First-principles data

Formula  Space group  System  Method  Remark  Result  experimental value
Pd₂As  Cmc2₁, No. 36  -  r2SCAN meta-GGA  -  atomic volume 15.7 Å³/atom  volume = 14.98 Å³/atom (diffraction)
ZnPbTe₂  P3m1, No. 156  -  r²SCAN+rVV10  -  net magnetization 0.00 μB/atom  -
Ca₃GeN  Pnma, No. 62  -  r²SCAN+rVV10  -  ω_p,max/ω_p,mid 9.7  -
SnCuLu  F4̄3m, No. 216  -  r2SCAN meta-GGA  -  decomposition energy (negative if stable) -113 meV per atom; N(E_F) 0.14 per eV per atom  -
Li2WO4-IV  C2/c  -  r²SCAN+rVV10  -  atomic volume 9.9 Å³/atom  volume = 10.36 Å³/atom (diffraction)
OsB  P-6m2  -  r²SCAN+rVV10  -  energy width ΔE of the transparent range above the lowest plasmon resonance 0.00 eV; width of the spectral range with hyperbolic behavior 0.00 eV; CIELAB chroma C*_ab 8; perceptual lightness L* 66; CIELAB a* -2; b* value -8  -
CuF₂  P2₁/c, No. 14  -  r2SCAN meta-GGA  -  computed VBM–CBM gap 1.24 eV  -
TiP₂S₆  Fdd2, No. 43  temperature: 300  Boltzmann equation in r²SCAN+rVV10  -  lattice thermal conductivity (κ_xx + κ_yy + κ_zz)/3 at 300 K (r2SCAN, BTE) 2.71 W/m-K  -
Ti2NH  P21/m  -  GGA-PBEsol  -  D_calc 4.87 g/cm³; N(E_F) 0.26 per eV per atom  -
NbOF₃  Cm, No. 8  -  HSE06 hybrid DFT  -  computed VBM–CBM gap 5.28 eV  -
GeSb₂Se₃S  R3m, No. 160  -  r²SCAN+rVV10  without LO-TO splitting  highest Γ-point phonon frequency 258 cm⁻¹  -
MgZrNi2Bi2  P-4m2  -  r²SCAN+rVV10  -  atomic volume 19.8 Å³/atom  -